Simulation summary

With SOGGA, we obtain for Al₃Ru₃W₂ (space group P6̄m2) an atomic volume of 14 A^3/atom.

With PBEsol+D4, we obtain for AlB4As5 (space group R3m) a DOS near EF (about ±0.2 eV) of 0.114 states/eV per atom.

With CHGNet 0.3.0 (machine-learned potential), we obtain for FeB-type TiSi ([100]–[010] shear strain: +2.25%) a strain-induced change in total energy of 1.338 meV per atom and a shear stress τ of 1.377 GPa.

Calculations on ZnPt₄ (space group I4/m) with optB86b-vdW yield a DOS near EF (about ±0.2 eV) of 1.090 states/eV per atom.

With DFT (LDA), we obtain for AlAgCu₂S₄ (space group I4̄2m) an atomic volume of 18 A^3/atom.

Calculations on Y₄P₃Se (space group I4/mmm) with optB86b-vdW yield a DOS near EF (about ±0.2 eV) of 0.212 states/eV per atom.

With r2SCAN0, we obtain for SnGa₂ZnAs₄ (space group I4̄2m) a theoretical lowest direct band-gap energy E_dir of 1.765 eV.

With DFT-HSE06, we obtain for Cd2HgZn3S6 (space group P3m1) (+2% biaxial strain in the (10-10) plane, other dimensions held) a theoretical energy band gap of 1.7 eV.

With PET-MAD-S 1.6 (machine-learned potential), we obtain for WVP₂ (space group Imm2) a lowest q = 0 optical phonon frequency ν_opt (minus sign if imaginary) of 171.8 1/cm.

With SevenNet-l3i5 (machine-learned potential), we obtain for MgBaO₂ (space group P4/nmm) an enthalpy of formation of -2.6 eV per atom.

With BEEF-vdW, we obtain for Nb₂CaO₆ (space group C2/m) ((001) biaxial strain, ε∥ = +1%, ε⊥ = 0) a strain-induced change in total energy of 1.922 meV per atom and a mean in-plane stress σ∥ (positive = tensile) of 2.450 GPa.

Calculations on AsOF (space group Pna2₁) (+1% strain applied along the [001] axis) with HSE06+D3(BJ) yield a theoretical lowest direct band-gap energy E_dir of 5.607 eV, a strain-induced change in total energy of 0.114 meV per atom and an axial stress under uniaxial loading (tensile positive) of 0.210 GPa.

Calculations on ScCsSe₂ (space group R3̄m) with PET-OMAD-S (machine-learned potential) yield an isotropic shear modulus μ (Hill approximation) of 25.48 GPa, a modulus of elasticity (Hill average) of 63.51 GPa, a C11 of 71.90 GPa, a C12 of 21.86 GPa, a C13 of 25.01 GPa and a C33 of 91.15 GPa.

With DFT (LDA), we obtain for MgZn3O4 (space group Cmmm) (-2.4% uniaxial strain along [100]) a theoretical energy band gap of 1.5 eV. Measurements on Mg0.25Zn0.75O (alloy, wurtzite, P63mc) find a band gap of 3.8 eV (film, 300 K, optical absorption).

With DFT (LDA), we obtain for CuNiCo4 (space group F-43m) a DOS near EF (about ±0.2 eV) of 1.642 states/eV per atom, an electron spin polarization in an energy window around EF of -69.74 % and a maximum local spin moment of 1.641 Bohr magnetons.

Calculations on NaY2AgSe4 (space group P2/m) (at 2 GPa) with DD-r2SCANH yield a theoretical energy band gap of 2.8 eV.